DFT results

AlB3P4 (P-43m) was studied in DFT-PBE, where its formation enthalpy equals -0.25 eV per atom.
Within MACE-MPA-0 (machine-learned potential), TiMoN2 (P-6m2) is found to have a formation enthalpy of -0.97 eV per atom.
Experimentally, ScP (Fm-3m) has a formation enthalpy of -343 kJ/mol (298 K, Knudsen effusion at 1767-2209 K). rock-salt scandium phosphide was studied in DFT (r2SCAN) (remark: doubtful: it includes the strain energy of another functional's geometry), where its formation enthalpy equals -1.72 eV per atom.
Within DFT (LDA), HfSnS4 (I-4) (remark: doubtful: it relaxed to a cell whose proportions differ from the given one's by over 8%) is found to have a formation enthalpy of -0.81 eV per atom.
Within DFT-PBEsol, In4P3As (I-42m) is found to have a formation enthalpy of -0.20 eV per atom.
Within MS2, SrCd2Sb2 (P-3m1) (remark: doubtful: it includes the strain energy of another functional's geometry) is found to have a formation enthalpy of -0.51 eV per atom.
Within DFT (LDA), Li4H3I (Pm-3m) is found to have a formation enthalpy of -0.45 eV per atom.
HfBe7 (P-6m2) was studied in DFT-PBE (remark: doubtful: it includes the strain energy of another functional's geometry), where its formation enthalpy equals 0.28 eV per atom.